Calculated properties

hafnium titanium vanadium oxide (HfTiV<sub>2</sub>O<sub>8</sub>) [Cm, monoclinic]
functional: PBE
volume per atom: 12 Å3/atom

palladium disulfide (PdS<sub>2</sub>) [Pbca, orthorhombic]
functional: LDA
volume per atom: 18 Å3/atom
observed: volume = 18.99 Å³/atom (diffraction)

zinc cadmium selenide (Zn<sub>3</sub>CdSe<sub>4</sub>) [P-43m, cubic]
functional: PBEsol
volume per atom: 24 Å3/atom

Zr-Cu-Au-Pb compound Zr<sub>3</sub>Cu<sub>3</sub>AuPb<sub>2</sub> [P-62m, hexagonal]
functional: optB88-vdW
volume per atom: 19 Å3/atom

diamond (carbon)
functional: rev-vdW-DF2
volume per atom: 6 Å3/atom
observed: volume = 5.67 Å³/atom (diffraction)

CsRbAgBiBr<sub>6</sub> [P4mm, tetragonal]
functional: PET-OMAD-S (machine-learned potential)
volume per atom: 36 Å3/atom

magnesium cadmium sulfide (MgCdS<sub>2</sub>) [P3m1, trigonal]
functional: PET-MAD-S 1.6+D3(BJ) (machine-learned potential)
volume per atom: 24 Å3/atom

cubic tungsten trioxide
functional: r2SCAN
volume per atom: 14 Å3/atom
observed: WO3 (P21/c): volume = 13.24 Å³/atom (diffraction)

barium strontium molybdenum oxide (BaSrMoO<sub>4</sub>) [I4mm, tetragonal]
functional: LDA
volume per atom: 14 Å3/atom

ilmenite-type sodium niobate [R-3, rhombohedral]
functional: r²SCAN+D3(BJ)
volume per atom: 13 Å3/atom
observed: volume = 12.83 Å³/atom (diffraction)

chalcopyrite CuGaSe2 [I-42d]
functional: PBE
volume per atom: 23 Å3/atom
observed: volume = 21.76 Å³/atom (293 K, diffraction)

Sc3B5AsP7 [Pm]
functional: PET-OMat-S (machine-learned potential)
volume per atom: 16 Å3/atom

Hf8C5N [C222]
functional: PBE
volume per atom: 14 Å3/atom

potassium manganese iron arsenide (KMnFeAs<sub>2</sub>) [Cmme, orthorhombic]
functional: PET-OMat-S (machine-learned potential)
volume per atom: 21 Å3/atom

B<sub>5</sub>N<sub>2</sub>P<sub>3</sub> [Imm2, orthorhombic]
functional: PET-OMat-S+D3(BJ) (machine-learned potential)
volume per atom: 9 Å3/atom

MgSnO3 [Cm]
functional: MACE-MPA-0 (machine-learned potential)
volume per atom: 12 Å3/atom

Sn<sub>2</sub>SiGeS<sub>4</sub>Se<sub>4</sub> [C2, monoclinic]
functional: PBEsol
volume per atom: 27 Å3/atom

molybdenum (Mo)
functional: PBE
volume per atom: 16 Å3/atom
observed: volume = 15.59 Å³/atom (diffraction)

indium gallium phosphide (In<sub>3</sub>GaP<sub>4</sub>) [P-43m, cubic]
functional: PBEsol
volume per atom: 24 Å3/atom

tantalum niobium oxide (TaNbO<sub>5</sub>) [P2/m, monoclinic]
functional: PET-OMat-S (machine-learned potential)
volume per atom: 18 Å3/atom

Cd<sub>2</sub>Al<sub>4</sub>Se<sub>5</sub>S<sub>3</sub> [Cm, monoclinic]
functional: PET-MAD-S 1.6 (machine-learned potential)
volume per atom: 22 Å3/atom

Ge<sub>3</sub>Sb<sub>2</sub>S<sub>3</sub>Te<sub>3</sub> [Cm, monoclinic]
functional: PET-MAD-S 1.6 (machine-learned potential)
volume per atom: 29 Å3/atom

Al4PAs2Sb [R3m]
functional: SevenNet-0 (machine-learned potential)
volume per atom: 24 Å3/atom

cadmium zinc sulfide (CdZnS<sub>2</sub>) [R3m, rhombohedral]
functional: Stillinger-Weber (force field)
volume per atom: 22 Å3/atom